DFT results

| Compound | Space group | Case | Method | Remark | Result | experiment |
|---|---|---|---|---|---|---|
| calcium heptafluorotantalate (CaTaF₇) | P2₁/m | 300 K | DFT (r2SCAN) | - | lattice heat conductivity 1.2 W/(m·K); kL (no isotope scattering) 1.2 W/(m·K); κph with boundary scattering for 100 nm grains 1.1 W/(m·K); phonon thermal diffusivity Dph 0.43 mm²/s; isochoric heat capacity per unit volume 2.82 MJ/(m³ K); anharmonic phonon linewidth as a percentage of phonon frequency (weighted by heat capacity) 6.5 | - |
| barium ditelluride (BaTe₂) | Pnma | - | HSE06 + spin-orbit coupling | - | relaxation-time-normalized electrical conductivity of the undoped crystal at 600 K 0.0076 ×10¹⁸ per Ω m s; relaxation-time-normalized electrical conductivity of the undoped crystal at 900 K 0.14 ×10¹⁸ per Ω m s | - |
| Y₅Mo₂O₁₂ | Pmn2₁ | 600 K | r²SCAN+U | - | cutoff frequency for 50% of the phonon heat transport in 100 nm grains 72 cm-1; cutoff frequency for 90% of the phonon heat transport in 100 nm grains 315 cm-1 | - |
| Sr5Ca3Si4 | Pm | - | r²SCAN + spin-orbit coupling | The undoped crystal's own electrons and holes change the coefficient by 10 μV/K or more up to 10¹⁸ per cm³ at 600 K and up to 10¹⁹ at 900 K, and the second set's often at heavier doping and lower temperature too. Those values, of which some even have their sign reversed, hang on the gap, and on giving electrons and holes the same relaxation time. r2SCAN usually makes a gap too narrow. HSE06 gives these bands a gap of 0.84 eV | intrinsic conductivity normalised by the scattering time τ along the axis of highest σ at 600 K 0.025 ×10¹⁸ per Ω m s; intrinsic conductivity normalised by the scattering time τ along the axis of highest σ at 900 K 0.37 ×10¹⁸ per Ω m s; second-largest eigenvalue of the σ/τ tensor at zero doping and 600 K 0.0077 ×10¹⁸ per Ω m s; second-largest eigenvalue of the σ/τ tensor at zero doping and 900 K 0.11 ×10¹⁸ per Ω m s; undoped electrical conductivity over relaxation time along the third principal axis at 600 K 0.0054 ×10¹⁸ per Ω m s; undoped electrical conductivity over relaxation time along the third principal axis at 900 K 0.090 ×10¹⁸ per Ω m s | - |
| defect chalcopyrite zinc indium telluride | - | conduction electrons | r²SCAN + spin-orbit coupling | - | Seebeck coefficient α for a doping density of 1e+18/cm³ at room temperature -280 uV/K; Seebeck coefficient α for a doping density of 1e+19/cm³ at room temperature -154 uV/K; Seebeck coefficient α for a doping density of 1e+20/cm³ at room temperature -94 uV/K; Seebeck coefficient α for a doping density of 1e+21/cm³ at room temperature -43 uV/K | - |
| BaGeTeO₆ | P-6c2 | - | DFT (r2SCAN) | signs depend on the cell's orientation | piezoelectric stress coefficient e22 -0.09 C/m² | - |
| AlTa3N4 | Pm-3m | Al 2p core level, reference: aluminium, in space group 225 | DFT (r2SCAN) | - | XPS binding energy referenced to EF 74.93 eV; core-level binding energy shift 2.23 eV; initial-state component of the XPS chemical shift 2.82 eV; final-state part of the XPS binding energy shift -0.58 eV | - |
| Cu₃PSe₃S | Cm | - | HSE06 + spin-orbit coupling | - | intrinsic carrier concentration ni at T = 600 K 9.2e+14 cm⁻³; intrinsic carrier concentration ni at T = 900 K 8.5e+16 cm⁻³ | - |
| RbGd₂CuS₄ | Cmcm | 300 K | DFT (r2SCAN) | - | cubic-to-harmonic force ratio in percent at classical thermal displacements 20; percentage contribution of four-phonon processes to the scattering of heat-carrying phonons 12; 100 × κC/(κP + κC) 5 | - |
| Ca₂PF | Pmmn | 300 K | DFT (r2SCAN) | - | lattice heat conductivity 6.7 W/(m·K); kL (no isotope scattering) 6.8 W/(m·K); κph with boundary scattering for 100 nm grains 5.1 W/(m·K); phonon thermal diffusivity Dph 3.8 mm²/s; isochoric heat capacity per unit volume 1.78 MJ/(m³ K); anharmonic phonon linewidth as a percentage of phonon frequency (weighted by heat capacity) 1.5 | - |
| strontium pyroniobate (Sr₂Nb₂O₇) | Cmc2₁ | - | hybrid DFT (HSE06) | - | high-frequency relative permittivity 4.10; refr. index 2.03; optical anisotropy Δn 0.104; reflectivity below the band gap 0.115; electronic polarizability 18.5 Å³ per formula unit | refractive index 2.06 (at 589 nm, least principal value) |
| TmWO4Cl | P-1 | at 300 K | DFT (r2SCAN) | - | frequency below which phonons contribute 50% of κL 41 cm-1; frequency below which phonons contribute 90% of κL 191 cm-1 | - |
| Ag₂SiTe₂Se | Cmc2₁ | mobile holes (h⁺) | HSE06 + spin-orbit coupling | - | peak thermoelectric power factor per relaxation time at 600 K for a thermopower magnitude of 100 μV/K or more 16 ×10¹⁰ W/(m K² s) | - |
| FeAlTeO6 | P-31c | - | r²SCAN+U | - | phonon free energy at 50 K 80 meV per atom; phonon free energy at 100 K 80 meV per atom; phonon free energy at 200 K 74 meV per atom; phonon free energy at 298 K 63 meV per atom; phonon free energy at 600 K -5 meV per atom; phonon free energy at 1000 K -149 meV per atom | - |
| Sr₄P₂Se | Fd-3m | 600 K | r²SCAN+rVV10 | - | frequency below which phonons contribute 50% of κL 36 cm-1; frequency below which phonons contribute 90% of κL 101 cm-1 | - |
| Li₃PrSb₂ | P-3m1 | conduction electrons | r²SCAN + spin-orbit coupling | The undoped crystal's own electrons and holes change the coefficient by 10 μV/K or more up to 10²⁰ per cm³ at 300 K, up to 10²⁰ at 600 K and up to 10²⁰ at 900 K, and the second set's often at heavier doping and lower temperature too. Those values hang on the overlap, and on giving electrons and holes the same relaxation time. r2SCAN can close a real gap. In the DFT code and without spin-orbit coupling, HSE06 gives these bands a gap of 0.07 eV | Seebeck coefficient α for a doping density of 1e+18/cm³ at room temperature -40 uV/K; Seebeck coefficient α for a doping density of 1e+19/cm³ at room temperature -48 uV/K; Seebeck coefficient α for a doping density of 1e+20/cm³ at room temperature -69 uV/K; Seebeck coefficient α for a doping density of 1e+21/cm³ at room temperature -38 uV/K | - |
| AgIn5Se8 | P-42m | electrons | r²SCAN + spin-orbit coupling | The undoped crystal's own electrons and holes change the coefficient by 10 μV/K or more up to 10¹⁸ per cm³ at 900 K, and the second set's often at heavier doping and lower temperature too. Those values hang on the gap, and on giving electrons and holes the same relaxation time. r2SCAN usually makes a gap too narrow. HSE06 gives these bands a gap of 1.19 eV | Seebeck coefficient α for a doping density of 1e+18/cm³ at room temperature -238 uV/K; Seebeck coefficient α for a doping density of 1e+19/cm³ at room temperature -86 uV/K; Seebeck coefficient α for a doping density of 1e+20/cm³ at room temperature -25 uV/K | - |
| MgCdSe2 | I-42d | - | DFT (r2SCAN) | - | ordinary index of refraction no (E ⊥ c) 2.269; refractive index nc (E ∥ c) 2.267 | - |
| B20 PdGa | - | - | DFT (r2SCAN) | - | mean on-site interatomic force constant (IFC) for Pd 121 N/m; mean on-site interatomic force constant (IFC) for Ga 108 N/m | - |
| NaCl-type scandium bismuthide | - | - | r²SCAN+rVV10 | - | shortest Sc–Bi distance 2.99 Å | - |
| LaPdHg | P-62m | - | DFT (r2SCAN) | - | ρ(300 K) 50 μΩ·cm | - |
| C₁₈H₁₂N₆O₄Zn | C2 | - | r²SCAN and r²SCAN+rVV10 | - | high-frequency relative permittivity 2.87; refr. index 1.70; optical anisotropy Δn 0.311; reflectivity below the band gap 0.067; electronic polarizability 38.5 Å³ per formula unit; highest infrared-active longitudinal optical mode frequency 3232 cm-1 | - |
| lithium tetrahydroberyllate (Li₂BeH₄) | P2₁/c | - | DFT (r2SCAN) | - | shortest Be–H distance 1.42 Å; shortest Li–H distance 1.84 Å | - |
| NaBa₃AuO₆ | R-3c | - | DFT (r2SCAN) | - | computed minimum direct energy gap 2.33 eV; bandgap calculated with spin–orbit coupling (SOC) 2.35 eV | - |
| potassium nitrite (KNO₂) | Cm | - | DFT (r2SCAN) | signs depend on the cell's orientation | linear electrooptic coefficient r42 (electronic only) -0.55 pm/V; linear electrooptic coefficient r21 (electronic only) -0.50 pm/V; linear electrooptic coefficient r62 (electronic only) -0.62 pm/V; linear electrooptic coefficient r11 (electronic only) -0.05 pm/V; linear electrooptic coefficient r13 (electronic only) 0.43 pm/V; linear electrooptic coefficient r23 (electronic only) -0.46 pm/V | - |
| barium orthosilicate (Ba₂SiO₄) | P2₁/m | - | DFT (r2SCAN) | without LO-TO splitting | top zone-centre optical mode 909 cm-1 | Ba2SiO4 (Pnma): highest zone-centre phonon 910 cm⁻¹ (powder, Raman) |
| RbAs | P2₁2₁2₁ | - | r²SCAN+rVV10 and r²SCAN | signs depend on the cell's orientation | piezoelectric stress coefficient e14 0.08 C/m²; piezoelectric stress coefficient e25 0.22 C/m²; piezoelectric stress coefficient e36 -0.05 C/m² | - |
| La₃MgAlSe₇ | P6₃ | - | r²SCAN+rVV10 and r²SCAN | - | highest longitudinal piezoelectric constant e 1.48 C/m²; largest longitudinal piezoelectric modulus d 57.5 pC/N; maximum shear piezoelectric coefficient d 62.1 pC/N; hydrostatic charge coefficient dh (absolute value) 12.7 pC/N; highest longitudinal piezoelectric coefficient g 219 mV m/N; square of the maximum thickness-mode electromechanical coupling factor 18.0 % | - |
| Ca₄PtZn₃ | Pmm2 | - | DFT (r2SCAN) | - | ρ(300 K) 29 μΩ·cm | - |
| Ho₃TaO₇ | C222₁ | - | DFT (r2SCAN) | signs depend on the cell's orientation | piezoelectric stress coefficient e14 -0.13 C/m²; piezoelectric stress coefficient e25 0.04 C/m²; piezoelectric stress coefficient e36 -0.29 C/m² | - |
| AlGeTe | R-3m | - | HSE06 + spin-orbit coupling | - | Seebeck coefficient at zero doping and 600 K with 1/τ(E) ∝ DOS(E) -757 uV/K; Seebeck coefficient at zero doping and 900 K with 1/τ(E) ∝ DOS(E) -324 uV/K | - |
| LaScO₂S | P4mm | conduction electrons | HSE06 + spin-orbit coupling | - | Seebeck coefficient α for a doping density of 1e+18/cm³ at 600 K -628 uV/K; Seebeck coefficient α for a doping density of 1e+19/cm³ at 600 K -431 uV/K; Seebeck coefficient α for a doping density of 1e+20/cm³ at 600 K -242 uV/K; Seebeck coefficient α for a doping density of 1e+21/cm³ at 600 K -115 uV/K | - |